Calculated properties

Crystal; Space group; Case; Functional; Remark; Result; experiment
Cs9MgAs8Cl7; P-42m; start: HSE06; G0W0 from HSE06; -; "lowest direct HSE06+G0W0 bandgap 2.88 eV; G0W0 offset of the lowest direct gap above the band gap (HSE06 starting point) 0.01 eV"; -
W3Fe7Si2; P3m1; -; DFT-r2SCAN; the magnetic order is undecided; net spin moment 0.00 Bohr magnetons per atom; -
Li2CrSi4O10; P-1; -; r2SCAN+U+rVV10; -; bulk modulus B 38 GPa; -
CaB4; P4/mbm; -; DFT-r2SCAN; -; calculated band gap 0.00 eV; -
LiAg3Hg2Ge2Te8; P-4; -; r2SCAN+rVV10; -; bulk modulus B 41 GPa; -
FePd2; Pnma; -; DFT-PBEsol; -; formation energy per atom -0.06 eV/atom; -
Gd2Mo2O7; I41/a; -; r2SCAN+U; -; net spin moment 1.64 Bohr magnetons per atom; Gd2Mo2O7 (cubic pyrochlore, Fd-3m): saturation moment per atom = 1.436 μB (powder, 2.5 K, magnetisation)
Ba2Si(BF4)2F6; P1; gap: HSE06, wavelength: 258, thickness: 500; an independent-particle absorption spectrum (r2SCAN, shifted to HSE06's gap); -; "calculated offset of the absorption edge above Eg 0.64 eV; n(258 nm) 1.46; Δn(258 nm) 0.012"; -
Ba2PF; Pnma; -; DFT-r2SCAN; -; formation energy per atom -2.31 eV/atom; -
CuMgOF2; P1; -; DFT-r2SCAN; -; "theoretical density 4.45 g/cm³; energy above the lowest-energy combination of other phases 47 meV per atom; cohesive energy 4.60 eV/atom"; -
MgVSiO4; P4122; -; DFT-HSE06; -; calculated smallest direct band-gap energy Eg,dir 4.00 eV; -
CaMn2Co5; P-3m1; -; DFT-r2SCAN; -; calculated band gap 0.00 eV; -